| formula | space group | functional | volume per atom [Å3/atom] | expt. |
|---|---|---|---|---|
| Li13Pd3 | P4/nmm, #129 | r2SCAN | 16.0 | - |
| Mn2FePd3Sb3 | Imm2 | r2SCAN | 19.7 | - |
| Ba4U2Sb3S3 | P-6m2, #187 | r2SCAN | 34.5 | - |
| LuBiWO6 | P21, #4 | HSE06 | 13.7 | - |
| LiLaP2 | P21/m, #11 | r2SCAN | 20.6 | - |
| Rb2LiCrBr6 | P-3m1 | r²SCAN+rVV10 | 28.9 | - |
| Na2MnH2O | P21/c, #14 | r2SCAN | 12.0 | - |
| BaSrBi2O6 | R3 | r2SCAN | 16.2 | - |
| VF3 | Fd-3m, #227 | r2SCAN | 17.3 | VF3 (R-3c): volume = 12.95 Å³/atom (diffraction) |
| LiGaAs2O7 | C2, #5 | r2SCAN | 11.3 | - |
| EuTa2O6 | P4/mmm, #123 | PBE | 14.0 | EuTa2O6 (Pmmm): volume = 13.02 Å³/atom (diffraction) |
| La2HgCd2As4 | P3m1, #156 | r2SCAN | 27.3 | - |
| CaPr3Ga2 | P-3m1, #164 | r2SCAN | 28.3 | - |
| MnRh3S6 | P21, #4 | r²SCAN+rVV10 | 15.9 | - |
| TlCu2VO4 | P42/m, #84 | r2SCAN | 20.2 | - |
| Li4TeO4 | C2/m | r2SCAN | 11.8 | - |